When a (10-10)-oriented surface of TiNbRu4Al2 (R-3m) (t_film = 5.0 Å) is calculated with r²SCAN, the vacuum work function is 4.17 eV. When bulk Si (Fd-3m) is measured, the smallest direct gap is 3.37 eV (0 K, at Gamma point). We ran HSE06@PBE on a (001)-oriented surface of Si (hydrogen-terminated film, 8.2 Å thick) and found that its calculated smallest direct gap is 2.145 eV. When neutral selenium on the sulfur site (SeS) (next to 3 Ti) in TiMoS2Se2 (P3m1) (24-atom supercell) is calculated with GFN1-xTB (tight binding) (remark: doubtful: it relaxed to a cell whose proportions differ from the given one's by over 8%), the electronic DOS in a window of about ±0.4 eV centered on the Fermi energy is 0.524 states/eV per atom. We ran GGA-PBEsol on a neutral Ru-on-Cu antisite (next to 8 Al, 3 Cu and 3 Ru) in RuCuAl2 (Cmmm) (32-atom cell, from the pure elements) and found that its defect formation enthalpy ΔHf is -0.79 eV. In the lab, Ag (fcc, Fm-3m) shows a work function of 4.31 eV (thermionic). When a (0001)-oriented surface of 4H hexagonal Ag (t_film = 16.3 Å) is calculated with PBE+D4 (remark: doubtful: the k-mesh, or the interpolation on it, may be too coarse), the vacuum work function is 4.53 eV. We ran revPBE on an arsenic-on-sulfur substitution (AsS) in InTaS2Se2 (P2_1/c) (doped with 12.5% arsenic) (remark: doubtful: the average over energy may be far from the value at the Fermi level itself, and can even change the other way) and found that its electronic DOS in a window of about ±0.4 eV centered on the Fermi energy is 0.292 states/eV per atom. We ran GGA-PBE on a sheet of ZrSn2S6 and found that its mean nearest-neighbor separation is 2.595 Å, its vertical distance between the top and bottom atoms is 2.938 Å, its lattice parameter a is 6.428 Å and its average distance from Sn to its 6 nearest neighbors is 2.593 Å. When a (11-20)-oriented surface of TaWC (P3m1) (t_film = 7.7 Å) is calculated with GGA-PBEsol, the mean nearest-neighbor separation is 2.089 Å, the distance between the top and bottom atomic planes of the slab is 6.179 Å and the minimum interatomic distance is 2.033 Å. In experiments on undoped ScPO4 (I41/amd), the optical gap is 7.0 eV (single crystal, excitonic). When As substituting for P in zircon-type ScPO4 (I41/amd) (1 in 6) is calculated with PW91, the calculated max. energy gap near EF is 4.182 eV and the calculated highest occupied to lowest unoccupied eigenvalue gap is 4.182 eV. When TiTaN (Cmmm) is calculated with GGA-PBE, the cell volume per atom is 13.0 Å3/atom. When a thin (0001)-oriented layer of AuAg3 (thickness ~10 Å, In replacing the outermost Ag atoms) is calculated with GGA-PBE, the mean nearest-neighbor separation is 2.926 Å, the vertical distance between the top and bottom atoms is 7.630 Å and the separation between a replacement atom and the closest atom in the rest of the thin film is 2.929 Å. We ran GGA-PBE on MgZnSSe (P3m1) and found that its lattice parameter a is 4.033 Å and its lattice constant c is 19.92 Å. When a (001)-oriented surface of InCl (Cmcm) (t_film = 20.3 Å) is calculated with GGA-PBE, the electron affinity (EA) is 3.36 eV. We ran GGA-PBE on a two-dimensional crystal of WSeTe (P-3m1) (2-layer) and found that its electron affinity (EA) is 3.99 eV. We ran GFN1-xTB (tight binding) on W2Mo2S5Se3 (Pm) and found that its calculated max. energy gap near EF is 1.383 eV and its calculated highest occupied to lowest unoccupied eigenvalue gap is 1.383 eV. When CdHg4Te5 (R3m) is calculated with GGA-PBEsol, the lattice parameter a is 4.615 Å, the lattice constant c is 56.41 Å, the mass per unit volume is 7.433 g cm⁻³, the mean nearest-neighbor separation is 2.823 Å and the minimum interatomic distance is 2.818 Å. We ran GGA-PBEsol on the (11-20) surface of In2CS (R3m) (3.8 Å film) and found that its E_vac − E_VBM is 5.22 eV. We ran LDA on Si5Ge2C (P-42m) and found that its cell volume per atom is 17.2 Å3/atom. We ran GFN1-xTB (tight binding) on Si3Ge (P-4m2) (remark: doubtful: the gap is so narrow that the bands may be crossed or inverted) and found that its calculated E_gap is 0.14 eV. When a (11-20)-oriented surface of wurtzite CdS (P6_3mc) (t_film = 6.3 Å) is calculated with GGA-PBE, the E_surf is 0.34 J/m2. We ran PBE0@PBE on a neutral Al-on-Ga antisite (site 2 of 4) in Ga4AlPAs4 (Cm) (30-atom cell) and found that its calculated max. energy gap near EF is 2.554 eV and its calculated highest occupied to lowest unoccupied eigenvalue gap is 2.554 eV. Experiment gives SnSe (orthorhombic (GeS-type, Pnma)) an electron affinity of 4.03 eV ((100) face, photoemission plus optical absorption). When a (001)-oriented surface of NaCl-type SnSe (t_film = 6.0 Å) is calculated with GGA-PBEsol, the electron affinity (EA) is 3.56 eV. When a (11-20)-oriented surface of Al2PAs (R3m) (t_film = 7.9 Å) is calculated with RPBE, the electron affinity (EA) is 4.22 eV. We ran GGA-PBEsol on a (100)-oriented surface of SrSnP (P4/nmm) (t_film = 4.3 Å) and found that its E_surf is 0.73 J/m2.